DFT results

We ran r²SCAN on Yb6Nb34C39 (space group I4/m) and found that its ΔEf is -0.60 eV/atom.
We ran r2SCAN+rVV10 on eulytite (Bi4Si3O12) and found that its average volume per atom is 14.1 Å³/atom. Experiment gives it a volume of 14.32 Å³/atom (diffraction).
We ran r²SCAN on Ge2Si (space group I4/mmm) and found that its ΔEf is 0.11 eV/atom.
We ran r²SCAN on Ta3Se4 (space group P63/m) and found that its mass density is 9.38 g cm⁻³, its decomposition energy (negative if stable) is -5 meV/atom, its crystal binding energy relative to isolated atoms is 5.69 eV/atom and its density of states at the Fermi energy is 0.42 per eV per atom.
When DyAl3C3 (space group R3m) is calculated with r2SCAN+rVV10, the mass density is 5.30 g cm⁻³ and the decomposition energy (negative if stable) is 27 meV/atom.
When the (10-17) Fe6Ga surface (space group R-3m) is calculated with r²SCAN, the work function φ is 4.74 eV.
We ran HSE06 on Li6TeS2 (space group Immm) and found that its average volume per atom is 17.6 Å³/atom.
We ran r²SCAN on Ti8Ru16Si8H (space group Imm2) (spin-unpolarized) and found that its mass density is 8.66 g cm⁻³, its crystal binding energy relative to isolated atoms is 6.27 eV/atom and its density of states at the Fermi energy is 0.285 per eV per atom.
When HfNiPd2 (space group P63/mmc) is calculated with r²SCAN, the average volume per atom is 14.8 Å³/atom.
When Ti4Ge3 (space group I-43d) is calculated with r²SCAN, the mass density is 5.97 g cm⁻³, the crystal binding energy relative to isolated atoms is 5.01 eV/atom and the density of states at the Fermi energy is 0.833 per eV per atom.
We ran r²SCAN on the (010) Cu2SiSe3 surface (space group Cc) (remark: on (010), next to Se and Si) and found that its DFT-r2SCAN energy of side-by-side H2 dissociation products is -0.06 eV.
When Bi2SnS4 (space group R-3m) is calculated with r²SCAN, the mass density is 5.94 g cm⁻³, the decomposition energy (negative if stable) is 45 meV/atom and the crystal binding energy relative to isolated atoms is 3.21 eV/atom.
We ran r²SCAN on Sc8InS4 (space group I4/m) and found that its average volume per atom is 20.7 Å³/atom.
We ran r²SCAN on Ga4As3N (space group P-43m) and found that its ΔEf is -0.28 eV/atom.
We ran HSE06 on NbMoO4 (space group P21) and found that its calculated Eg (direct) is 1.30 eV.
We ran r²SCAN on the (111) Sr2CoGeO6 surface (space group P4/mmm) and found that its surface energy is 1.08 J/m².
We ran r2SCAN+U on PdTi11O24 (space group P2) and found that its ΔEf is -3.06 eV/atom.
When Y7TiGeW7O32 (space group P1) is calculated with r2SCAN+U, the ΔEf is -2.85 eV/atom.
We ran r²SCAN on Zn3GeAs2S2 (space group P-4m2) and found that its calculated Eg (direct) is 0.65 eV.
When the (010) surface of PtAlO4 (space group Cmmm) is calculated with r²SCAN, the surface energy is 0.82 J/m².
We ran HSE06 on BaSrZnTeO6 (space group P42/nnm) and found that its calculated Eg (direct) is 3.01 eV and its calculated band gap including spin-orbit coupling is 3.01 eV.
We ran HSE06 on Sr7AuTa32O88 (space group C2) and found that its calculated band gap is 2.11 eV.
When the (001) Ti4V2Ga2Ge4C3 surface (space group C2/c) is calculated with RPBE, the DFT-RPBE adsorption energy E_ads of O is 0.41 eV.
We ran r²SCAN on Ca9ReO9 (space group P4/mmm) and found that its ΔEf is -2.98 eV/atom.